Calculated properties

| crystal | space group | case | functional | remark | volume [Å³/atom] | experiment |
|---|---|---|---|---|---|---|
| dicalcium stannate | Pbam | (010) plane strained biaxially by +1.5% | rigid-ion Morse (force field) | - | 13.3 | unstrained Ca2SnO4 (Pbam): volume 13.02 Å³/atom (diffraction) |
| C₁₈H₁₂N₄ | P1̄ | - | r²SCAN+D3(BJ) | - | 10.5 | volume 11.19 Å³/atom (295 K, diffraction) |
| Ta₂CrCo | P4/mmm | - | PET-OMat-S (machine-learned potential) | - | 14.5 | - |
| HfZrZnCuSn4 | Pmm2 | - | PBEsol | - | 19.7 | - |
| In₄Ga₂Se₅S | P3m1 | +1.2% axial strain in the [11̄00] direction | PET-MAD-S 1.6+D3(BJ) (machine-learned potential) | - | 27.3 | - |
| Nb₃WAl₂C₂ | P3m1 | - | PBEsol | - | 14.0 | - |
| PtNi₂Si₆ | I4/mmm | - | r2SCAN | - | 14.0 | - |
| Ru₂NiAl | Fm3̄m | (001) plane strained biaxially by +0.5% | optPBE-vdW | - | 13.2 | - |
| Ba₅Bi₂O₂ | P4/mmm | - | PBEsol | - | 33.1 | - |
| silver antimony ditelluride | Amm2 | - | WC | - | 26.9 | AgSbTe2 (P4/mmm): volume 27.91 Å³/atom (293 K, diffraction) |
| Fe₄Pt₃Co | C2/m | - | r2SCAN | - | 13.4 | - |
| Ba₂GaO₃Br | P4/nmm | - | PBEsol | - | 18.3 | - |
| Nb5Ni2 | I4/mmm | at 16 GPa | HSE06 | - | 14.7 | - |
| Zn₅Ir₆Al | Immm | -1% axial strain in the [100] direction | r2SCAN | - | 13.5 | - |
| Ti6GaSi | P-6m2 | - | r2SCAN | - | 15.8 | - |
| delafossite LuAgO2 | R-3m | - | PBEsol | - | 15.4 | - |
| Ti₄CrC₂N₃ | I4mm | - | PBEsol | not the ground state | 9.2 | - |
| Sr₅Cd | P4/mmm | - | PBEsol | - | 44.9 | - |
| tellurium | P3₁21 | +2.4% axial strain in the [0001] direction | r2SCAN | - | 36.0 | unstrained Te (P3121): volume 33.99 Å³/atom (diffraction) |
| silicon monoselenide | F4̄3m | - | BEEF-vdW | - | 29.5 | - |
| Zr₂TiRh₃ | Immm | - | PBEsol | - | 16.6 | - |
| Ca₂Au₂AsSb | P3m1 | (0001) plane strained biaxially by +3% | MACE-MPA-0 (machine-learned potential) | - | 24.4 | - |
| chalcopyrite zinc germanium diarsenide | - | +1.6% axial strain in the [100] direction | PBEsol | - | 22.6 | unstrained ZnGeAs2 (I-42d): volume 22.40 Å³/atom (diffraction) |
| Cs2InH5 | P4/mmm | - | HSE06 | - | 22.3 | - |
| ScHf3C2Se2 | P3m1 | - | MACE-MPA-0 (machine-learned potential) | - | 16.0 | - |
| CoVO₄ | Cmmm | (100) plane strained biaxially by -2% | PET-MAD-S 1.6 (machine-learned potential) | - | 8.7 | - |
| TaRh₂Al | P4/mmm | -1% axial strain in the [110] direction | BEEF-vdW | - | 14.8 | - |
| Zr5Se8Te2 | P3m1 | - | rev-vdW-DF2 | - | 26.1 | - |
| Mo₄Ru₆CoNi | Cm | -1.5% axial strain in the [001] direction | PET-OMAD-S (machine-learned potential) | - | 13.5 | - |
| Cd₃Hg₂Te₅ | Imm2 | - | LDA | - | 33.4 | - |
| La2CuAu3Pb4 | P-4m2 | - | r2SCAN | - | 25.8 | - |
| Cd₂Hg₃S₅ | R3m | -2.4% axial strain in the [11̄00] direction | r2SCAN | - | 25.7 | - |